DFT results

At the AM05 level, ScAu6Bi in P4/mmm shows an electronic DOS in a window of about ±0.2 eV centered on the Fermi energy of 0.451 states/eV per atom. According to MACE-MPA-0 (machine-learned potential), ZrRuFeAl in F-43m, #216 has a polycrystalline longitudinal sound velocity of 6.068 km/s, a v_t (polycrystal) of 3.406 km/s and a Θ_D (elastic) of 457.1 K. At the rev-vdW-DF2 level, Hg5S2Se2Te in C2/m shows an electronic DOS in a window of about ±0.2 eV centered on the Fermi energy of 0.365 states/eV per atom. Measurements on C16H4Cl4N4 (P-1) at ambient pressure find a volume of 12.89 Å³/atom (296 K, diffraction). According to CHGNet 0.3.0+D3(BJ) (machine-learned potential), C16H4Cl4N4 in P-1, #2 (at 1.5 GPa) (remark: doubtful: it relaxed to a cell whose proportions differ from the given one's by over 8%) has a volume per atom of 10.8 Å³/atom. According to PBEsol, Hf4Zr2InBi2 in Amm2 has a volume per atom of 22.5 Å³/atom. According to r2SCAN, CrPt2 in Cmcm, #63 has a lattice parameter a of 3.767 Å, a length of lattice vector b of 11.96 Å, a cell parameter along the c axis of 3.966 Å, a crystal density of 16.43 g/cm3 and an average nearest-neighbor distance ⟨d_NN⟩ of 2.670 Å. At the LAK level, Pb4SSeTe2 in P4mm, #99 (remark: doubtful: it includes the strain energy of another functional's geometry) shows an E − E(P4/mmm ordering) of -20.74 meV/atom. According to r2SCAN, Ce2FeGe4 in Amm2, #38 (-2% uniaxial strain along [100]) has a magnetic moment per atom of 0.37 Bohr magnetons per atom. At the HISS+SOC level, hexagonal ditungsten trinitride (+3.6% uniaxial strain along [0001]) shows a theoretical band gap of 0.00 eV. According to r2SCAN+rVV10, Pd3Ni3Cd2 in Pmmm, #47 has a volume per atom of 14.2 Å³/atom. According to PET-OMat-S (machine-learned potential), In2Al5P3As4 in R3m, #160 has a bulk modulus of 66 GPa. At the PBEsol level, Co4PdNi in P-6m2, #187 shows a magnetic moment per atom of 1.30 Bohr magnetons per atom.